Within DFT (PBEsol), Sn2Ge5Si in R3m (biaxially strained by -1% in the (0001) plane) is found to have a density of electronic states g(E) within roughly 0.2 eV on either side of the Fermi level of 0.167 states/eV per atom.
Within DFT (PBE), the mercury lead phosphide Hg2PbP2 in P-4m2 is found to have an atomic volume of 24.1 Å³/atom.
GeSi3O8 in P321 was studied in DFT (PBE) (remark: doubtful: it includes the strain energy of another functional's geometry), where its heat of formation equals -2.46 eV per atom.
Within rVV10, the tungsten molybdenum telluride WMoTe4 in Pmma (uniaxially strained by +0.5% along [001]) is found to have a wavenumber of the lowest-lying optical phonon at the Brillouin zone centre (negative if imaginary) of 21.65 1/cm.
Within DFT (r2SCAN), Ti2PdZn in P4/mmm is found to have an atomic volume of 15.4 Å³/atom.
Within PBE0@PBE, YLuSi2O7 in C2 ((001) biaxial strain, ε_∥ = -2.25%, ε_⊥ = 0) is found to have a calculated VBM–CBM gap of 7.73 eV.
Within DFT (PBEsol), the zirconium titanium silicide ZrTi3Si8 in Amm2 (uniaxially strained by -0.75% along [100]) is found to have an atomic volume of 14.5 Å³/atom.
Within DFT (PBEsol), VCuBr2F in P2/m (external pressure of 10 GPa) is found to have a calculated VBM–CBM gap of 0.00 eV.
Within DFT (LDA), InAl5N5P in P3m1 (constrained to the GaAl5N5P lattice) (remark: doubtful) is found to have a density of electronic states g(E) within roughly 0.4 eV on either side of the Fermi level of 0.229 states/eV per atom.
the lanthanum nickel phosphide La3Ni3P7 in Amm2 was studied in DFT (PBE), where its lattice parameter a equals 4.317 Å, its b lattice parameter equals 4.375 Å and its c equals 23.78 Å.
Within DFT (LDA), HgSiSb2 in R3m is found to have a density of electronic states g(E) within roughly 0.2 eV on either side of the Fermi level of 0.356 states/eV per atom and a ⟨v_F⟩ of 4.401 10⁵ m/s.
Within DFT (PBE), Au3NbSe3S in R3m is found to have an atomic volume of 28.1 Å³/atom.
Within PBE+U, GdMn8Fe4 intermetallic in I4/mmm is found to have a heat of formation of 0.03 eV per atom.
HfTaCrN3 in Imm2 (on the lattice of HfTaNbN3) was studied in DFT (PBEsol), where its net magnetization equals 0.28 Bohr magnetons per atom.
1T-SnSSe was studied in HSEsol, where its calculated VBM–CBM gap equals 1.39 eV. In experiments on SnSSe (alloy, P-3m1), the band gap is 1.59 eV (nanostructure, diffuse reflectance).
A sheet of In2TeSe (-1% uniaxial strain in its plane, at right angles to a shortest lattice vector) was studied in DFT (PBEsol), where its average distance from each atom to its closest neighbor equals 2.726 Å, its vertical distance between the top and bottom atoms equals 5.451 Å, its minimum distance from Te to its nearest neighbors equals 2.800 Å, its longest Te bond length in the first coordination shell equals 2.803 Å and its in-plane lateral strain equals 0.278 %.
the zirconium silicide ZrSi in Cmmm was studied in PET-OMAD-S (machine-learned potential) (remark: doubtful: it relaxed to a cell whose proportions differ from the given one's by over 8%), where its heat of formation equals -0.63 eV per atom. Experimentally, ZrSi (FeB type, Pnma) has a formation enthalpy of -37 kcal/mol, or -0.802 eV/atom (298 K).
the molybdenum iron boride MoFe2B4 in Immm (uniaxially strained by -0.75% along [001]) was studied in DFT (PBEsol), where its calculated VBM–CBM gap equals 0.00 eV.
vacancy-ordered double perovskite Cs2PtCl6 (biaxially strained by +0.75% in the (001) plane) was studied in GLLB-SC (remark: doubtful), where its m_e* equals 1.03 mₑ.
Within DFT (PBE), the lithium iron platinum silicide Li8Fe3Pt3Si2 in R32 is found to have a heat of formation of -0.29 eV per atom.
Co15Al4 intermetallic in P4/mmm was studied in SevenNet-l3i5 (machine-learned potential), where its C44 equals 96.50 GPa and its Poisson's ratio (Hill) equals 0.354.
ZrNbN2 in P-6m2 (-3% biaxial strain in the (0001) plane) was studied in DFT (LDA), where its density of electronic states g(E) within roughly 0.2 eV on either side of the Fermi level equals 0.299 states/eV per atom, its ⟨v_F⟩ equals 4.692 10⁵ m/s, its strain energy equals 44.20 meV per atom and its avg. in-plane stress (+ = tension) equals -22.45 GPa.
Within hybrid DFT (HSE06), the titanium vanadium oxide TiVO3 in R3c is found to have a net magnetization of 0.20 Bohr magnetons per atom.
MoSSe in P3m1 was studied in rev-vdW-DF2, where its crystallographic density D_x equals 6.069 g/cm^3, its average distance from each atom to its closest neighbor equals 2.468 Å, its lattice parameter a equals 3.226 Å, its c equals 6.284 Å and its mean distance d_avg of the 6 nearest atoms from the Mo site equals 2.494 Å.
Within HSE06@PBE, the calcium barium tin oxide CaBaSn2O6 in P4/mmm is found to have a calculated VBM–CBM gap of 2.99 eV.
In2Ga4PAs5 in Pm was studied in PET-MAD-S 1.6 (machine-learned potential), where its heat of formation equals -0.41 eV per atom.
CuPt-ordered GaAlAs2 (under uniaxial strain of +1.5% in the [0001] direction, other dimensions fixed) was studied in DFT (r2SCAN) (remark: without LO-TO splitting), where its highest-frequency Γ mode without LO–TO splitting equals 356 1/cm.
SnC in P63mc was studied in DFT (PBEsol), where its wavenumber of the lowest-lying optical phonon at the Brillouin zone centre (negative if imaginary) equals 75.14 1/cm.
Within DFT (PBE), Ge2SSe in R-3m is found to have a wavenumber of the lowest-lying optical phonon at the Brillouin zone centre (negative if imaginary) of -104.4 1/cm.
Ga2TeS in P-6m2 (biaxially strained by +1.5% in the (0001) plane) was studied in LDA (VWN) (remark: doubtful: the gap is so narrow that the bands may be crossed or inverted), where its calculated min. direct gap equals 0.052 eV.
the barium titanium sulfide BaTiS3 in P3m1 was studied in optB88-vdW, where its wavenumber of the lowest-lying optical phonon at the Brillouin zone centre (negative if imaginary) equals 85.30 1/cm.
the magnesium indium aluminum oxide MgInAlO4 in R3m was studied in DFT (PBE), where its bulk elastic modulus equals 155 GPa.